[PBEsol+D3(BJ)] Na2H6SnSe6, sheet: E_vac − E_VBM = 5.4 eV
[DFT (LDA)] cubic Ni3Pd (space group Fm-3m), at 8 GPa: density of electronic states g(E) within roughly 0.2 eV on either side of the Fermi level = 1.837 states/eV per atom, spin polarization around the Fermi energy = -36.91 %, maximum spin magnetic moment on a single atom = 0.482 Bohr magnetons
[HSE03] Sb2SeTe2 (space group C2/m), +0.5% biaxial strain in the (001) plane: calculated minimum direct band gap = 0.216 eV [experimental value: unstrained Sb2SeTe2 (alloy, R-3m): band gap = 0.42 eV (98 K, FTIR)]
[DFT-PBEsol] monoclinic YSc2AlN4 (space group C2): ΔEf = -1.7 eV/atom
[DFT-PBEsol] monoclinic ordered AlP0.75Sb0.25 (space group Cm), on the lattice of Ga4P3Sb: mean nearest-neighbor separation = 2.385 Å, mean distance between the aluminum site and the 4 closest atoms = 2.431 Å
[GW (G0W0@PBE)] trigonal AlBN2 (space group P3m1): calculated energy band gap = 5.6 eV
[DFT-PBEsol] tetragonal ZnMnO3 (space group I4/mcm): volume = 9 Å³ per atom
[PET-OMat-S (machine-learned potential)] HgCd3S3Se (space group P3m1): ΔEf = -0.5 eV/atom
[DFT-PBEsol] GaAl5P3As3 (space group P3m1), -2% biaxial strain in the (0001) plane (remark: without LO-TO splitting): highest phonon wavenumber at q = 0 (without LO–TO splitting) = 464 cm⁻¹
[PET-OMat-S (machine-learned potential)] Co2Al13Cd (space group Amm2) (remark: doubtful: it relaxed to a cell whose proportions differ from the given one's by over 8%; without LO-TO splitting): highest phonon wavenumber at q = 0 (without LO–TO splitting) = 393 cm⁻¹
[DFT-PBEsol] LaBiAl2O6 (space group I-42m): ΔEf = -2.8 eV/atom
[HSE06@PBE] monoclinic TaNbSe5 (space group Cm), +3% uniaxial strain along [001], other dimensions held (remark: doubtful: the step to a band edge, which was taken from another method's bands, may not hold here): calculated energy band gap = 1.1 eV